defect chalcopyrite ZnGa2Te4 (space group I-4), temperature: 300, grain: 20
functional: Boltzmann equation in PET-MAD, on a structure that the potential relaxed and DFT didn't
average κ_L at room temperature (MLIP, BTE): 6.13 W/(m K)
largest principal value of the lattice thermal conductivity tensor at room temperature (machine learning interatomic potential, phonon BTE): 6.80 W/(m K)
lowest directional lattice thermal conductivity at room temperature from the Boltzmann transport equation with a machine-learning interatomic potential: 5.79 W/(m K)
MLIP-based Boltzmann-transport lattice thermal conductivity anisotropy (highest/lowest direction) at room temperature: 1.17
mean lattice contribution to the thermal conductivity at room temperature with all elements monoisotopic (Boltzmann equation, machine-learnt potential): 6.30 W/(m K)
mean ratio of phonon linewidth to phonon frequency at room temperature from the Boltzmann equation with MLIP force constants: 0.80 %

β-Ge3N4 (space group P63/m), temperature: 300
functional: Boltzmann equation in PET-MAD, on a structure that the potential relaxed and DFT didn't
average κ_L at room temperature (MLIP, BTE): 55.67 W/(m K)
largest principal value of the lattice thermal conductivity tensor at room temperature (machine learning interatomic potential, phonon BTE): 97.90 W/(m K)
lowest directional lattice thermal conductivity at room temperature from the Boltzmann transport equation with a machine-learning interatomic potential: 34.55 W/(m K)
MLIP-based Boltzmann-transport lattice thermal conductivity anisotropy (highest/lowest direction) at room temperature: 2.83
mean lattice contribution to the thermal conductivity at room temperature with all elements monoisotopic (Boltzmann equation, machine-learnt potential): 64.73 W/(m K)
mean ratio of phonon linewidth to phonon frequency at room temperature from the Boltzmann equation with MLIP force constants: 0.22 %

orthorhombic MgAl2SiN4 (space group Pmn21), temperature: 300
functional: Boltzmann equation in PET-MAD, on a structure that the potential relaxed and DFT didn't
average κ_L at room temperature (MLIP, BTE): 92.76 W/(m K)
largest principal value of the lattice thermal conductivity tensor at room temperature (machine learning interatomic potential, phonon BTE): 95.07 W/(m K)
lowest directional lattice thermal conductivity at room temperature from the Boltzmann transport equation with a machine-learning interatomic potential: 88.39 W/(m K)
MLIP-based Boltzmann-transport lattice thermal conductivity anisotropy (highest/lowest direction) at room temperature: 1.08
mean lattice contribution to the thermal conductivity at room temperature with all elements monoisotopic (Boltzmann equation, machine-learnt potential): 96.62 W/(m K)
mean ratio of phonon linewidth to phonon frequency at room temperature from the Boltzmann equation with MLIP force constants: 0.31 %

TiOS (space group P213), temperature: 300
functional: Boltzmann equation in PET-MAD, on a structure that the potential relaxed and DFT didn't
average κ_L at room temperature (MLIP, BTE): 6.59 W/(m K)
largest principal value of the lattice thermal conductivity tensor at room temperature (machine learning interatomic potential, phonon BTE): 6.59 W/(m K)
lowest directional lattice thermal conductivity at room temperature from the Boltzmann transport equation with a machine-learning interatomic potential: 6.59 W/(m K)
MLIP-based Boltzmann-transport lattice thermal conductivity anisotropy (highest/lowest direction) at room temperature: 1.00
mean lattice contribution to the thermal conductivity at room temperature with all elements monoisotopic (Boltzmann equation, machine-learnt potential): 6.65 W/(m K)
mean ratio of phonon linewidth to phonon frequency at room temperature from the Boltzmann equation with MLIP force constants: 1.44 %

scheelite-type SrMoO4, temperature: 300
functional: Boltzmann equation in PET-MAD, on a structure that the potential relaxed and DFT didn't
average κ_L at room temperature (MLIP, BTE): 3.77 W/(m K)
largest principal value of the lattice thermal conductivity tensor at room temperature (machine learning interatomic potential, phonon BTE): 4.07 W/(m K)
lowest directional lattice thermal conductivity at room temperature from the Boltzmann transport equation with a machine-learning interatomic potential: 3.17 W/(m K)
MLIP-based Boltzmann-transport lattice thermal conductivity anisotropy (highest/lowest direction) at room temperature: 1.28
mean lattice contribution to the thermal conductivity at room temperature with all elements monoisotopic (Boltzmann equation, machine-learnt potential): 3.85 W/(m K)
mean ratio of phonon linewidth to phonon frequency at room temperature from the Boltzmann equation with MLIP force constants: 2.21 %
measured: thermal conductivity = 4.16 W/(m K) (along c, 295 K, quoted from Flournoy and Brixner 1965)

triclinic MgV4O10 (space group P-1), temperature: 300
functional: Boltzmann equation in PET-OMat, on a structure that the potential relaxed and DFT didn't
remark: without scattering by spins
average κ_L at room temperature (MLIP, BTE): 6.22 W/(m K)
largest principal value of the lattice thermal conductivity tensor at room temperature (machine learning interatomic potential, phonon BTE): 7.40 W/(m K)
lowest directional lattice thermal conductivity at room temperature from the Boltzmann transport equation with a machine-learning interatomic potential: 4.95 W/(m K)
MLIP-based Boltzmann-transport lattice thermal conductivity anisotropy (highest/lowest direction) at room temperature: 1.50
mean lattice contribution to the thermal conductivity at room temperature with all elements monoisotopic (Boltzmann equation, machine-learnt potential): 6.23 W/(m K)
phonon thermal conductivity along a at room temperature from the BTE with MLIP force constants: 5.22 W/(m K)

cubic ZnS (space group F-43m), temperature: 300
functional: Boltzmann equation in PET-MAD, on a structure that the potential relaxed and DFT didn't
average κ_L at room temperature (MLIP, BTE): 44.33 W/(m K)
largest principal value of the lattice thermal conductivity tensor at room temperature (machine learning interatomic potential, phonon BTE): 44.33 W/(m K)
lowest directional lattice thermal conductivity at room temperature from the Boltzmann transport equation with a machine-learning interatomic potential: 44.33 W/(m K)
MLIP-based Boltzmann-transport lattice thermal conductivity anisotropy (highest/lowest direction) at room temperature: 1.00
mean lattice contribution to the thermal conductivity at room temperature with all elements monoisotopic (Boltzmann equation, machine-learnt potential): 50.85 W/(m K)
mean ratio of phonon linewidth to phonon frequency at room temperature from the Boltzmann equation with MLIP force constants: 1.84 %
measured: thermal conductivity = 0.27 W/(cm K) (cubic, 300 K)

CsCu2NbSe4 (space group Ama2), temperature: 300
functional: Boltzmann equation in PET-MAD, on a structure that the potential relaxed and DFT didn't
average κ_L at room temperature (MLIP, BTE): 0.55 W/(m K)
largest principal value of the lattice thermal conductivity tensor at room temperature (machine learning interatomic potential, phonon BTE): 0.96 W/(m K)
lowest directional lattice thermal conductivity at room temperature from the Boltzmann transport equation with a machine-learning interatomic potential: 0.22 W/(m K)
MLIP-based Boltzmann-transport lattice thermal conductivity anisotropy (highest/lowest direction) at room temperature: 4.31
mean lattice contribution to the thermal conductivity at room temperature with all elements monoisotopic (Boltzmann equation, machine-learnt potential): 0.56 W/(m K)
mean ratio of phonon linewidth to phonon frequency at room temperature from the Boltzmann equation with MLIP force constants: 3.13 %